Simulation summary

Calculations on the (10-10) surface of CaCu2Si (P63/mmc) (10.5 Å film) with WC (remark: doubtful: it includes the strain energy of another functional's geometry) yield a surface energy of 1.68 J/m2.
With r²SCAN+SOC, we obtain for the (100) surface of BaAuSn (Imm2) (7.4 Å film) a density of states within about 0.2 eV of the Fermi level of 0.559 states/eV per atom.
With HISS, we obtain for the (11-20) surface of RbNaPb2As2 (P3m1) (4.3 Å film) an electron affinity of 1.94 eV.
With r2SCAN, we obtain for the (100) surface plane of TaNbC$_{2}$ (P4/nmm, tetragonal) (d$_{slab}$ = 4.7 Å) a density of states within about 0.2 eV of the Fermi level of 0.618 states/eV per atom.
Calculations on As substituting for S (next to 1 Nb and 2 Ta) in TaNb2WS8 (Pmm2) (1 in 16) with r²SCAN+SOC yield a density of states within about 0.4 eV of the Fermi level of 0.515 states/eV per atom.
With PBEsol, we obtain for Se substituting for O (3-fold site) in Na2MnTeO6 (R3) (1 in 24) a substitution energy of 3.27 eV.
Calculations on an As substitutional on Bi (As$_{\mathrm{Bi}}$) in Ba$_{2}$Bi (I4/mmm, tetragonal) (1 in every 10 substituted) with HSE06 yield a density of states within about 0.4 eV of the Fermi level of 0.439 states/eV per atom.
Calculations on a neutral Sc-on-Zn antisite in ScCoPdZn (F-43m) (32-atom cell) with r2SCAN yield a density of states within about 0.4 eV of the Fermi level of 0.500 states/eV per atom.
With HSE06, we obtain for a thin (111)-oriented layer of vanadium (roughly 8 Å in thickness, outermost V sites occupied by Ta) a calculated band gap of 0.00 eV.
With LDA, we obtain for the (100) surface plane of Hf$_{2}$Ir (I4/mmm, tetragonal) (d$_{slab}$ = 4.9 Å) a density of states within about 0.2 eV of the Fermi level of 1.279 states/eV per atom.
With GAM, we obtain for the (111) surface plane of Cs$_{2}$PoI$_{6}$ (Fm$\bar{3}$m, cubic) (d$_{slab}$ = 13.5 Å) an electron affinity of 4.08 eV.
Calculations on the (11$\bar{2}$0) surface plane of La$_{4}$InGa$_{3}$ (R$\bar{3}$m, rhombohedral) (d$_{slab}$ = 8.0 Å) with r2SCAN (remark: doubtful: the cell's symmetry or starting geometry may have kept it from a lower structure) yield a distance between the film's outermost nuclei of 6.021 Å.
With HSE06, we obtain for the (10$\bar{1}$0) surface plane of Hf$_{2}$ZnC (P6$_{3}$/mmc, hexagonal) (d$_{slab}$ = 5.6 Å) a calculated band gap of 0.00 eV.
With MACE-MPA-0 (machine-learned potential), we obtain for Ag$_{2}$AlBSe$_{4}$ (I$\bar{4}$, tetragonal) (remark: without LO-TO splitting) a highest zone-center phonon of 497 cm-1.
Calculations on the (001) surface plane of Au$_{2}$Al (Pnma, orthorhombic) (d$_{slab}$ = 4.4 Å) with r²SCAN+SOC yield a work function of 4.81 eV.
Calculations on a W substitutional on vanadium (W$_{\mathrm{V}}$) in VCoSi (P6$_{3}$mc, hexagonal) (1 in every 12 substituted) with r2SCAN yield a substitution energy of 0.91 eV.
With r2SCAN, we obtain for a thin (0001)-oriented layer of Cu$_{2}$Sn$_{3}$ (roughly 13 Å in thickness, outermost Sn sites occupied by In) a calculated band gap of 0.00 eV.
With HISS, we obtain for Fe$_{5}$Pt$_{2}$Ni (Pbam, orthorhombic) a density of states within about 0.4 eV of the Fermi level of 0.264 states/eV per atom, a spin polarisation near the Fermi level of -40.02 % and a largest spin moment on one atom of 3.343 μB.
Calculations on the (110) surface plane of Ni$_{3}$Cu (P4/mmm, tetragonal) (d$_{slab}$ = 8.7 Å) with LDA yield a work function of 5.24 eV.
Calculations on Ti$_{2}$WMoSe$_{8}$ (Imm2, orthorhombic) with optB88-vdW yield a density of states within about 0.4 eV of the Fermi level of 0.303 states/eV per atom.
With HISS, we obtain for the (110) surface plane of Y$_{2}$V$_{2}$O$_{7}$ (C2/m, monoclinic) (d$_{slab}$ = 16.0 Å) (remark: doubtful) an electron affinity of 2.30 eV.
With r²SCAN+rVV10, we obtain for Cl substituting for S in a sheet of ZrS2 (1 in 24) (remark: doubtful) a work function of 5.15 eV.
Calculations on a neutral Sn vacancy (V$_{\mathrm{Sn}}$) (6-fold site) in MgZnSnO$_{4}$ (Cm, monoclinic) (28-atom supercell) with optPBE-vdW yield a calculated widest gap near the Fermi level of 0.796 eV and a calculated gap between filled and empty levels of 0.000 eV.
Calculations on the (110) surface plane of HfTiNbPd (P4mm, tetragonal) (d$_{slab}$ = 4.6 Å) with MVS yield a density of states within about 0.2 eV of the Fermi level of 1.153 states/eV per atom.
With DD-RSH-CAM, we obtain for a Ga substitutional on Zn (Ga$_{\mathrm{Zn}}$) in stannite-type copper zinc silicon sulfide (1 in every 4 substituted) a calculated widest gap near the Fermi level of 1.400 eV and a calculated gap between filled and empty levels of 0.000 eV. In experiments on undoped Cu2ZnSiS4 (orthorhombic, wurtzite-derived, Pmn21), the band gap is 3.04 eV.
Calculations on InGaAl2O6 (C2/c) with HSE06 yield a lattice constant a of 8.805 Å, a lattice constant b of 10.15 Å, a lattice constant c of 5.743 Å, a density of 4.787 g/cm³, a mean distance to the nearest neighbour of 1.845 Å and a β of the conventional cell of 115.3 °.
With r2SCAN, we obtain for the (010) surface plane of Zr$_{3}$MoC$_{2}$N$_{2}$ (Cm, monoclinic) (d$_{slab}$ = 6.4 Å) a mean distance to the nearest neighbour of 2.073 Å, a distance between the film's outermost nuclei of 4.840 Å and a shortest distance between two atoms of 1.924 Å.
With PBEsol, we obtain for the (100) surface of orthorhombic LuFeO3 (Pnma) (11.0 Å film) (remark: doubtful: the result may have an error that comes from the set-up or the analysis) a largest spin moment on one atom of 2.874 μB.
Calculations on C15 TaCo$_{2}$ (Fd$\bar{3}$m, cubic) with OFR2 yield a density of states within about 0.4 eV of the Fermi level of 1.441 states/eV per atom, a spin polarisation near the Fermi level of -16.93 % and a largest spin moment on one atom of 0.405 μB.
With r2SCAN, we obtain for CoNi4 (I4/m) a bulk modulus of 219 GPa.
Calculations on indium(III) sulfide (Cmc2$_{1}$, orthorhombic) with HSE06+D3 yield a volume of 24.2 Å³/atom. As measured, In2S3 (R-3c) has a volume of 21.83 Å³/atom (diffraction).
With HSE06, we obtain for the (11-20) surface of RbPtO6I (P312) (5.2 Å film) a surface energy of 0.90 J/m2.